First-principles data

Ta₂WMoSi₈ (Cmm2, orthorhombic) by r²SCAN → heat of formation -0.37 eV atom⁻¹
MgHgTe2 (R3m) by revTPSS (remark: doubtful: it includes the strain energy of another functional's geometry) → heat of formation -0.49 eV atom⁻¹
LaNiC₂ (Amm2, orthorhombic) by MACE-MPA-0 (machine-learned potential) → heat of formation -0.33 eV atom⁻¹
TiMoN (Imma, orthorhombic) by SevenNet-l3i5 (machine-learned potential) → heat of formation -0.91 eV atom⁻¹
ordered In₀.₅Ga₀.₅Te (I222, orthorhombic) by GGA-PBE → heat of formation -0.26 eV atom⁻¹
Ti₂AlN MAX phase by GGA-PBEsol → heat of formation -1.31 eV atom⁻¹
ordered CdS₀.₅Se₀.₅ (Cm, monoclinic) by r²SCAN → heat of formation -0.77 eV atom⁻¹
ordered HgTe₀.₂₅S₀.₇₅ (P4̄3m, cubic) by DFT-LDA → heat of formation -0.22 eV atom⁻¹
IrRu2Fe6Ni3 (Cmmm) by GGA-PBEsol → heat of formation 0.13 eV atom⁻¹
Ba₂ZrTiO₆ (Fm3̄m, cubic) by GGA-PBE → heat of formation -3.18 eV atom⁻¹
GaN by PET-MAD-S 1.6 (machine-learned potential) → heat of formation -0.68 eV atom⁻¹; vs measured: formation enthalpy -160 kJ/mol (298 K, thermochemical tables)
Tl₃VSeS₃ (R3m, rhombohedral) by GGA-PBEsol → heat of formation -0.57 eV atom⁻¹